[PBEsol] B1 LiF: longitudinal speed of sound in a polycrystal = 7.379 km/s, transverse speed of sound in a polycrystal = 4.473 km/s, elastic Debye temperature = 735.3 K [experimental value: longitudinal speed of sound 7.323 km/s (isotropic speed), transverse speed of sound 4.29 km/s (298 K), Debye temperature 732 K (measured at about half the Debye temperature)]
[PET-OMat-S (machine-learned potential)] YPd4Ag [F-43m]: longitudinal speed of sound in a polycrystal = 4.354 km/s, transverse speed of sound in a polycrystal = 2.169 km/s, elastic Debye temperature = 277.0 K
[PBEsol] monoclinic ScAcLi4Na2P4 [C2/m]: longitudinal speed of sound in a polycrystal = 5.342 km/s, transverse speed of sound in a polycrystal = 3.343 km/s, elastic Debye temperature = 418.8 K
[PET-OMat-S (machine-learned potential)] cubic SnWV6 [Pm-3]: longitudinal speed of sound in a polycrystal = 5.496 km/s, transverse speed of sound in a polycrystal = 2.640 km/s, elastic Debye temperature = 360.4 K
[LDA] Ca6Pb2NF [Fm-3m]: longitudinal speed of sound in a polycrystal = 4.698 km/s, transverse speed of sound in a polycrystal = 2.939 km/s, elastic Debye temperature = 343.0 K
[PBEsol] monoclinic VNbHfSrO8 [Cm]: longitudinal speed of sound in a polycrystal = 4.362 km/s, transverse speed of sound in a polycrystal = 2.416 km/s, elastic Debye temperature = 318.6 K
[rVV10] cubic CaSr3Cl8 [Pm-3m]: longitudinal speed of sound in a polycrystal = 4.482 km/s, transverse speed of sound in a polycrystal = 2.183 km/s, elastic Debye temperature = 241.9 K
[PBEsol] monoclinic Al3In3P5As [Cm]: longitudinal speed of sound in a polycrystal = 5.590 km/s, transverse speed of sound in a polycrystal = 3.047 km/s, elastic Debye temperature = 355.0 K
[PET-OMAD-S (machine-learned potential)] antiperovskite InLa3N [Pm-3m]: longitudinal speed of sound in a polycrystal = 3.966 km/s, transverse speed of sound in a polycrystal = 2.128 km/s, elastic Debye temperature = 237.4 K
[PET-OMat-S (machine-learned potential)] cubic Fe4NbSc [F-43m]: longitudinal speed of sound in a polycrystal = 5.503 km/s, transverse speed of sound in a polycrystal = 2.903 km/s, elastic Debye temperature = 403.6 K
[PBEsol] BeMgCd2Te4 [P-42m]: longitudinal speed of sound in a polycrystal = 3.565 km/s, transverse speed of sound in a polycrystal = 1.805 km/s, elastic Debye temperature = 192.8 K
[PBEsol] cubic Sn6Zr [Fm-3m]: longitudinal speed of sound in a polycrystal = 3.435 km/s, transverse speed of sound in a polycrystal = 1.444 km/s, elastic Debye temperature = 163.9 K
[PBEsol] La2ScGe2 [Immm]: longitudinal speed of sound in a polycrystal = 4.473 km/s, transverse speed of sound in a polycrystal = 2.601 km/s, elastic Debye temperature = 292.4 K
[r2SCAN] Hf4GeC3 [Pm-3m]: longitudinal speed of sound in a polycrystal = 5.756 km/s, transverse speed of sound in a polycrystal = 3.493 km/s, elastic Debye temperature = 473.4 K
[PBEsol] monoclinic Ba4Si2Se7S [Pm]: longitudinal speed of sound in a polycrystal = 3.221 km/s, transverse speed of sound in a polycrystal = 1.773 km/s, elastic Debye temperature = 192.0 K
[PBEsol] Al4AsSb3 [Amm2]: longitudinal speed of sound in a polycrystal = 4.876 km/s, transverse speed of sound in a polycrystal = 2.735 km/s, elastic Debye temperature = 300.1 K
[PET-OMAD-S (machine-learned potential)] PtZnIn [F-43m]: longitudinal speed of sound in a polycrystal = 3.436 km/s, transverse speed of sound in a polycrystal = 1.294 km/s, elastic Debye temperature = 162.7 K
[PBEsol] orthorhombic NiScMg [Cmcm]: longitudinal speed of sound in a polycrystal = 5.596 km/s, transverse speed of sound in a polycrystal = 2.894 km/s, elastic Debye temperature = 375.1 K
[PBEsol] monoclinic AcLaLi4KCsAs4 [Cm]: longitudinal speed of sound in a polycrystal = 3.627 km/s, transverse speed of sound in a polycrystal = 2.203 km/s, elastic Debye temperature = 244.2 K
[PBEsol] orthorhombic Ni4Pt4SrBa3 [Pmm2]: longitudinal speed of sound in a polycrystal = 3.735 km/s, transverse speed of sound in a polycrystal = 1.855 km/s, elastic Debye temperature = 233.9 K
[PBEsol] trigonal In2CdPt9 [P-3m1]: longitudinal speed of sound in a polycrystal = 4.200 km/s, transverse speed of sound in a polycrystal = 1.975 km/s, elastic Debye temperature = 263.5 K
[PBEsol] monoclinic NbTaPbO6 [Cm]: longitudinal speed of sound in a polycrystal = 4.639 km/s, transverse speed of sound in a polycrystal = 2.502 km/s, elastic Debye temperature = 339.2 K
[PET-OMAD-S (machine-learned potential)] cubic Ir2TiMg [Fm-3m]: longitudinal speed of sound in a polycrystal = 5.116 km/s, transverse speed of sound in a polycrystal = 2.841 km/s, elastic Debye temperature = 387.4 K
[r2SCAN] triclinic Cd3ZnMgTe5 [P1]: longitudinal speed of sound in a polycrystal = 3.430 km/s, transverse speed of sound in a polycrystal = 1.720 km/s, elastic Debye temperature = 178.1 K